Computed values

Within HSE06, TaNbAsBi (Pmm2) is found to have a lowest zone-center optical phonon frequency (negative if imaginary) of 47.21 cm⁻¹. HfPdNi2Ge2 (P4mm) (+2% biaxial strain in the (001) plane) was studied in PBEsol, where its electronic density of states near the Fermi level (within about 0.2 eV) equals 0.966 states/eV per atom, its direction-averaged Drude plasma frequency equals 3.677 eV, its ab-plane unscreened plasma frequency equals 4.015 eV, its direction-averaged ρλ equals 10.74 10⁻¹⁶ Ω m², its resistivity–mean free path product in the basal plane equals 9.392 10⁻¹⁶ Ω m² and its energy relative to the unstrained structure equals 4.384 meV per atom. Within HSE06+D3(BJ), Hg2AsI2 (P-1) is found to have a calculated smallest valence-to-conduction band gap at the same k-point of 2.475 eV. Within rev-vdW-DF2, CaZr2Ni2 (I4/mmm) is found to have a V/N of 20.1 Å³/atom. Within PBEsol, CdAgCu (I4mm) is found to have a B0 of 112 GPa. Within LDA, CuMgAs (P63mc) is found to have a V/N of 18.7 Å³/atom. Experimentally, CuMgAs (P4/nmm) has a volume of 16.31 Å³/atom (diffraction). Within r²SCAN, Ti3Pd5 (P4/mmm) (-1.6% biaxial strain in the (110) plane) is found to have a lowest zone-center optical phonon frequency (negative if imaginary) of 60.42 cm⁻¹. Ca3AgAl3Sn2 (P-62m) was studied in PET-OMAD-S (machine-learned potential), where its formation energy equals -0.48 eV per atom. HfFeIrIn (F-43m) was studied in HSE06, where its longitudinal wave velocity of the polycrystalline aggregate equals 5.064 km/s, its polycrystalline transverse sound velocity equals 2.941 km/s and its Debye temperature derived from elastic moduli equals 385.8 K. Within r²SCAN, NbFe4Pd (F-43m) is found to have a lowest zone-center optical phonon frequency (negative if imaginary) of 142.1 cm⁻¹. Within HSE06+D3, LuAlCl6 (C2) is found to have a lowest zone-center optical phonon frequency (negative if imaginary) of 56.99 cm⁻¹. ordered Ga0.25Al0.75Sb (Pmm2) was studied in HSE06, where its formation energy equals -0.28 eV per atom. Within MACE-MPA-0 (machine-learned potential), Ba2OsInO6 (Fm-3m) (remark: not the ground state; without LO-TO splitting) is found to have a highest optical phonon frequency at Γ of 709 cm⁻¹. Within PBEsol, V2W2CN (I-4m2) is found to have a calculated band gap Eg of 0.00 eV. W3SnSe4Te4 (Pmm2) was studied in PBEsol (remark: doubtful: it includes the strain energy of another functional's geometry), where its formation energy equals -0.13 eV per atom. Within r²SCAN, NaAlSe2 (C2/c) (-0.8% biaxial strain in the (001) plane) is found to have a lowest zone-center optical phonon frequency (negative if imaginary) of 62.83 cm⁻¹. Within LDA, NaScAg2Cl6 (R3) (+1.5% biaxial strain in the (0001) plane, other dimensions held) is found to have a calculated smallest valence-to-conduction band gap at the same k-point of 2.489 eV. Within r²SCAN, Y4Ir3Pd (P4/mmm) is found to have an e-ph resistivity at 300 K (I ∥ ab) of 12.25 micro-ohm cm, a 300 K lattice-scattering resistivity along c of 7.494 micro-ohm cm, a λ of 0.174 and a mean free path of electrons at 300 K of 16.40 nm. La2YSn (P4/mmm) was studied in r²SCAN, where its V/N equals 30.7 Å³/atom. Be (P6_3/mmc) was studied in r²SCAN, where its electronic density of states near the Fermi level (within about 0.4 eV) equals 0.060 states/eV per atom. tau-MnAl was studied in r²SCAN, where its length of lattice vector a equals 2.714 Å, its lattice parameter c equals 3.653 Å, its mass per unit volume equals 5.055 g/cm^3, its mean distance to the closest neighbouring atom equals 2.649 Å and its mean bond length at the Al site for 12-fold coordination equals 2.671 Å. Experimentally, MnAl (P4/mmm) has a = 2.773, c = 3.608 Å (powder, synchrotron X-ray diffraction). Experimentally, MnAl (τ (L1_0), P4/mmm) has a density of 5.2 g/cm³. Ag2As (P4/nmm) was studied in PBEsol, where its V/N equals 18.1 Å³/atom. AlB2N3 (P6_3mc) (at 12 GPa) was studied in r²SCAN, where its length of lattice vector a equals 2.711 Å, its lattice parameter c equals 13.45 Å, its mass per unit volume equals 3.516 g/cm^3, its mean distance to the closest neighbouring atom equals 1.581 Å, its shortest Al–neighbor distance in the first coordination shell equals 1.743 Å and its largest Al–ligand distance in the first coordination shell equals 1.858 Å. IrNi4Zn5 (P4/mmm) was studied in HSE06, where its electronic density of states near the Fermi level (within about 0.2 eV) equals 0.284 states/eV per atom.